First-principles data

LDA run on AlBN₂ (R3m), +0.5% isotropic strain within the (0001) plane finished: volume = 8.1 Å³/atom
rev-vdW-DF2 run on Nb2Si3C3Sn2 (P3m1) finished: volume = 15.5 Å³/atom
PW91 run on tin dioxide (P4₂/nmc) finished: volume = 11.8 Å³/atom; vs experiment: SnO2 (P42/mnm): volume = 11.92 Å³/atom (diffraction)
PBEsol run on WMo (R-3m) finished: volume = 15.9 Å³/atom
PBE run on Ni₃Pd₃GeSi₂ (P6̄) finished: volume = 13.1 Å³/atom
r²SCAN run on GaAlB₂N₄ (Amm2), +1% strain applied along the [001] axis finished: volume = 8.3 Å³/atom
r²SCAN run on rock-salt scandium nitride finished: volume = 11.5 Å³/atom; vs experiment: volume = 11.39 Å³/atom (diffraction)
PBE run on CuAgGeS₃ (Cm) finished: volume = 20.9 Å³/atom
PBEsol run on In₂SrP₂ (P6₃/mmc) finished: volume = 25.7 Å³/atom; vs experiment: volume = 25.86 Å³/atom (90 K, diffraction)
PBE+D3(BJ) run on ZnMgNBr (R3m), external pressure of 0.5 GPa finished: volume = 14.7 Å³/atom
GFN1-xTB (tight binding) run on AlGa₂P₃ (P3m1), -0.5% isotropic strain within the (112̄0) plane finished: volume = 22.0 Å³/atom
PBEsol run on otavite (CdCO3) (R-3c) finished: volume = 11.5 Å³/atom; vs experiment: volume = 11.39 Å³/atom (diffraction)
LDA run on AlIn₂As₂Sb (Imm2), +2% strain applied along the [001] axis finished: volume = 27.9 Å³/atom
r²SCAN run on SnTi₂PbO₆ (P4mm), +0.75% isotropic strain within the (110) plane finished: volume = 13.4 Å³/atom
PBE run on BiCdBaF (P4/nmm), +2% strain applied along the [001] axis finished: volume = 27.9 Å³/atom
PET-OMat-S (machine-learned potential) run on molybdenum (P6/mmm) finished: volume = 16.0 Å³/atom; vs experiment: Mo (Im-3m): volume = 15.58 Å³/atom (diffraction)